First-principles data

compound & symmetry & system & method & remark & result & observed \\
\hline
SnS2 & Fd-3m & - & DFT-PBE & doubtful: it includes the strain energy of another functional's geometry & ΔH$_f$ -0.4 eV per atom & SnS2 (berndtite, P-3m1): formation enthalpy -40 kcal/mol, or -0.578 eV/atom \\
ordered Cd$_{0.75}$Mg$_{0.25}$S$_{0.5}$Se$_{0.5}$ & P3m1 & - & DFT-PBE & - & electron effective mass m* 0.13 m_0 & - \\
ordered Hf$_{0.5}$Zr$_{1.5}$CrN$_3$ & P-3m1 & using the HfZr$_3$Mo$_2$N$_6$ cell parameters & WC & doubtful & calculated electronic band gap 0.0 eV & - \\
InAlO$_3$ & P6$_3$/mmc & (0001) in-plane biaxial strain of +0.5% & DFT-PBEsol & - & volume 11 Å^3/atom & - \\
ordered Sn$_{0.5}$Ge$_{0.5}$Se$_2$ & P-42$_1$m & - & MACE-MPA-0+D3(BJ) (machine-learned potential) & - & volume 25 Å^3/atom & - \\
double perovskite cesium silver indium bromide & Fm-3m & - & DFT-HSE06 & - & calculated minimum direct band gap 1.344 eV & optical gap 2.36 eV (powder, diffuse reflectance) \\
MoReS$_2$Se$_2$ & P3m1 & - & PBE+D3(BJ) & - & volume 18 Å^3/atom & - \\
AgHgAsS3 & Cc & -1% biaxial strain in the (001) plane & mBJ & - & electron effective mass m* 0.59 m_0 & - \\
ordered CaZr$_{0.5}$Ti$_{0.5}$O$_3$ & P4mm & - & DFT-PBE & doubtful: it includes the strain energy of another functional's geometry & energy difference ΔE with respect to the P4/mmm phase -60.05 meV per atom & - \\
ordered SnS$_{0.5}$Te$_{0.5}$ & Cm & - & DFT-PBEsol & - & average distance from the Sn site to its 6 nearest neighbors 3.009 Å & - \\
NbCoNiSi$_2$ & I-4m2 & - & DFT-PBEsol & - & ρ 7.054 g/cm3; mean nearest-neighbour distance 2.330 Å; a-axis length 3.557 Å; cell parameter along the c axis 9.923 Å; average distance from the Nb site to its 16 nearest neighbors 2.909 Å & - \\
silver(I) chloride (AgCl) & Pm-3m & - & DFT-PBE & - & calculated minimum direct band gap 2.412 eV & AgCl (phase not stated): smallest direct gap 5.46 eV (4.2 K, exciton peak plus binding energy, optical absorption) \\
SnMoS2Se2 & P2/m & - & DFT-PBEsol & - & near-Fermi-level density of states (DOS, window half-width ≈ 0.2 eV) 0.574 states/eV per atom & - \\
SnGeSi2O8 & C2/m & - & PET-MAD-S 1.6 (machine-learned potential) & - & G$_{Hill}$ 157.3 GPa; Hill-averaged Young's modulus 392.6 GPa & - \\
MnP-type nickel monosilicide & - & at 12 gigapascals & DFT-PBE & - & calculated electronic band gap 0.0 eV & NiSi (Pnma) at ambient pressure: band gap 0 eV (a metal, no gap) \\
BaSnZr$_2$O$_6$ & Pmm2 & (001) in-plane biaxial strain of +0.5% & DFT-r2SCAN & doubtful & hole conductivity effective mass (directional harmonic mean) 2.057 m_0 & - \\